First-principles data

Compound	Symmetry	System	expt.	Method	Theoretical bandgap energy [eV]
LaYO3	P3m1	at 5 GPa	-	HSE06	5.5
Ga3AlO6	Cm	+2% uniaxial strain along [010], other dimensions held	Al0.5Ga1.5O3 (alloy, monoclinic beta, C2/m): band gap = 5.15 eV (film, XPS energy loss onset)	revPBE+D3(BJ)	2.7